B3 AlP, +0.5% biaxial strain parallel to (001) by PBE => hole effective mass (harmonic mean over directions) 0.351 m_0
1T-SnS₂ by GW (G₀W₀@PBE) => calculated lowest direct bandgap 2.458 eV [lab value: smallest direct gap 2.88 eV (CdI2 type, single crystal, forbidden direct transitions, optical absorption)]
half-Heusler TiNiSi, ε_[001] = -1.2%, uniaxial by LDA => calculated band gap 0.77 eV
Nb₃Sb (Pm3̄n) by rev-vdW-DF2 (remark: doubtful) => density of electronic states g(E) within roughly 0.2 eV on either side of the Fermi level 0.479 states/eV per atom
cubic KTaO₃, at 15 GPa by PBEsol => conduction-band effective mass 0.37 m_0 [lab value: KTaO3 (perovskite, Pm-3m) at ambient pressure: electron mass 0.8 m_e (density-of-states, Seebeck coefficient)]
Heusler TiPd2Al (Fm-3m) by PBEsol => density of electronic states g(E) within roughly 0.2 eV on either side of the Fermi level 0.852 states/eV per atom, Fermi velocity averaged over the Fermi surface 2.978 10⁵ m/s
Ti3BPb (Pm-3m), on the lattice of Sc3BPb by PBEsol => net magnetic moment μ 0.00 μB/atom
α-Sn (Fd-3m), -1.5% biaxial strain in the (001) plane by PBEsol => density ρ 5.718 g/cm³, average nearest-neighbour interatomic distance 2.819 Å, minimum first-shell distance around Sn 2.819 Å, distance from Sn to its farthest first-shell neighbor 2.819 Å, lattice strain perpendicular to the (001) planes 1.590 % [lab value: unstrained Sn (grey, diamond, Fd-3m): density 5.75 g/cm³ (298 K)]
4H-ZnS, initially P63mc by PBEsol (remark: without LO-TO splitting) => top zone-centre optical mode 338 1/cm [lab value: ZnS (F-43m): highest zone-centre phonon 277 cm⁻¹ (Raman scattering at room temperature)]
BeZnS2 (P-4m2) by HSE06 => calculated lowest direct bandgap 4.207 eV
LaIn₃ (Pm3̄m) by PET-OMAD-S (machine-learned potential) => polycrystalline P-wave velocity 3.499 km s⁻¹, transverse elastic wave velocity in the polycrystal 1.881 km s⁻¹, θD from the mean sound velocity 211.2 K [lab value: Debye temperature 194 K (calorimetric, specific heat at 1.5-4.2 K)]
CuIn2 (I4/mcm), on the lattice of AgIn2 by PBEsol => density of electronic states g(E) within roughly 0.2 eV on either side of the Fermi level 0.404 states/eV per atom, polarization-averaged intraband plasma energy 8.299 eV, Drude plasma frequency for light polarized in the basal plane 8.386 eV, c-axis Drude plasma frequency 8.121 eV, orientationally averaged ρλ figure of merit 8.714 10⁻¹⁶ Ω m², resistivity–mean free path product in the basal plane 8.598 10⁻¹⁶ Ω m²
auricupride (AuCu₃), at 8 GPa by PBEsol => lattice constant a 3.659 Å, density ρ 13.13 g/cm³, average nearest-neighbour interatomic distance 2.588 Å, minimum first-shell distance around Cu 2.588 Å, distance from Cu to its farthest first-shell neighbor 2.588 Å, volume strain εV -3.944 % [lab value: AuCu3 (AuCu3 I, Pm-3m) at ambient pressure: a = 3.749 Å (single crystal, 298 K, X-ray diffraction)]
hexagonal close-packed Ti, at 12 GPa by MEAM (force field) (remark: without LO-TO splitting) => top zone-centre optical mode 302 1/cm
SrGaSnH (P3m1), +4.5% uniaxial deformation along [0001], cell otherwise fixed by HSE06@PBE => calculated lowest direct bandgap 1.020 eV
TaGa₃ (I4/mmm) by PBE (remark: doubtful) => Fermi velocity averaged over the Fermi surface 3.756 10⁵ m/s